Computed values

Q: What does r2SCAN+rVV10 give for BaMg₂Sb₂ in P4/nmm?
A: The density of states within about 0.4 eV of the Fermi energy is 0.326 states/eV per atom.

Q: What does BLYP give for alpha-Si₃N₄ in P31c?
A: The theoretical largest energy gap near the Fermi level is 4.966 eV and the theoretical ε(lowest unoccupied) − ε(highest occupied) is 4.966 eV.
As measured, it has an optical gap of 5.6 eV (powder, diffuse reflectance edge).

Q: What does HSE06@PBE give for a neutral selenium vacancy (site 1 of 2) in Zn₃S₂Se in P3m1 (36 atoms per supercell)?
A: The theoretical largest energy gap near the Fermi level is 2.486 eV and the theoretical ε(lowest unoccupied) − ε(highest occupied) is 2.486 eV.

Q: What does DFT-PBEsol give for a (0 0 1) slab of pyrite-type PtSb₂ in Pa-3 (6.5 Å thick layer)?
A: The ionization potential is 4.63 eV.

Task: estimate the PET-OMat-S (machine-learned potential) result for carbon-site boron (site 1 of 4) in GeSi₃C₄ in P3m1 (substituted fraction x = 1/16).
Answer: substitutional energy 1.81 eV

Task: estimate the PET-OMat-S (machine-learned potential) result for a (10-11) slab of AlB2-type NbB₂ in P6/mmm (8.3 Å thick layer).
Answer: E_surf 1.89 J/m^2

Q: What does DFT-PBEsol give for a (1 0 0) slab of W₅Mo₂ in Fmmm (7.9 Å thick layer) (remark: doubtful: it includes the strain energy of another functional's geometry)?
A: The E_surf is 4.13 J/m^2.

Task: estimate the DFT-PBE result for a (1 0 0) slab of TiAl₂ in Cmmm (5.9 Å thick layer).
Answer: density of states within about 0.2 eV of the Fermi energy 0.702 states/eV per atom

Task: estimate the PET-OMat-S+D3(BJ) (machine-learned potential) result for hafnium-site tantalum (site 1 of 2) in Hf₃ZrO₈ in Amm2 (substituted fraction x = 1/6).
Answer: substitutional energy 3.35 eV

Task: estimate the DFT-HSE06 result for a (1 0 0) slab of Y₂O₂Te in I4/mmm (3.9 Å thick layer).
Answer: conduction band minimum below the vacuum level 2.94 eV

Task: estimate the DFT-r2SCAN result for a neutral hydrogen interstitial defect in Be₃Ni in I4/mmm (in the beryllium-rich limit, using a cell of 36 atoms) (remark: doubtful: it includes the strain energy of another functional's geometry).
Answer: formation energy 0.66 eV

Q: What does DFT-PBEsol give for CaSO4 in F-43m?
A: The theoretical direct gap E_g,dir is 5.181 eV.

Q: What does DFT-PBEsol give for a (11-20) slab of RhCo in P-6m2 (3.9 Å thick layer) (remark: doubtful)?
A: The density of states within about 0.2 eV of the Fermi energy is 1.445 states/eV per atom.

Task: estimate the DFT-PBE result for AgHF₂ in R-3m.
Answer: unit-cell edge length a 3.847 angstrom, lattice parameter c 14.04 angstrom, density 4.067 g/cm^3, average nearest-neighbor distance ⟨d_NN⟩ 1.491 angstrom and shortest interatomic distance 1.148 angstrom

Q: What does HSEsol give for a 2D slab of PtSnMoSe₆ in R3 (N = 2 layers) (remark: doubtful: the cells may differ in a second way, such as a distortion that only some of them made, so their differences needn't come from the stated change)?
A: The ionization potential is 5.78 eV.

Q: What does r2SCAN+D3(BJ) give for TiMo3Te8 in Pm?
A: The unit-cell edge length a is 6.472 angstrom, the b-axis lattice constant is 3.502 angstrom, the lattice parameter c is 13.41 angstrom and the conventional-cell β is 93.75 °.

Task: estimate the DFT-r2SCAN result for a neutral Ni vacancy in L12 Ni3Pt in Pm-3m (32-atom cell, Pt-rich) (remark: doubtful: it includes the strain energy of another functional's geometry).
Answer: formation energy 1.31 eV

Q: What does AM05 give for Na4SiGeO6 in Cm?
A: The harmonic mean of the directional hole effective masses is 3.810 m_e and the enthalpy of mixing ΔH_mix from the Cmc21 end members Na₂SiO₃ and Na₂GeO₃ is 4.183 meV atom⁻¹.

Task: estimate the revPBE result for a (1 0 1) slab of LaCuSbO in P4/nmm (7.6 Å thick layer).
Answer: vacuum work function 2.21 eV

Q: What does PET-OMAD-S (machine-learned potential) give for Sr₆Ca₃La₅ in Pm?
A: The mean atomic volume is 42.2 A^3/atom.

Task: estimate the PET-OMat-S (machine-learned potential) result for SrLaBi in I4/mmm.
Answer: c44 21.21 GPa, Poisson's ratio from the Hill-averaged bulk and shear moduli 0.232, longitudinal wave velocity of the polycrystalline aggregate 2.953 km/s, transverse acoustic velocity v_T in polycrystalline form 1.745 km/s and Debye temperature Θ_D from the average sound velocity 172.5 K

Task: estimate the DFT-PBE result for Hg substituting for In (site 2 of 2) in In3AlN2P2 in Cmm2 (8.33% Hg).
Answer: unit-cell edge length a 7.307 angstrom, b-axis lattice constant 7.713 angstrom, lattice parameter c 5.436 angstrom, average bond length at the dopant site (4 nearest neighbors) 2.470 angstrom and ΔV_atom/V_atom -0.011 %

Q: What does DFT-PBE give for a neutral antimony vacancy (next to 3 Al and 1 Ga) in GaAl₂Sb₃ in P3m1 (24 atoms per supercell)?
A: The average outward movement of the atoms coordinating the defect site is -0.133 angstrom and the largest atomic shift in the host crystal is 0.823 angstrom.

Task: estimate the DFT-PBEsol result for tellurium-site bismuth in Cd₂SeTe in P3m1 (substituted fraction x = 1/9).
Answer: unit-cell edge length a 4.428 angstrom, lattice parameter c 7.364 angstrom, average bond length at the dopant site (4 nearest neighbors) 2.824 angstrom and ΔV_atom/V_atom 0.299 %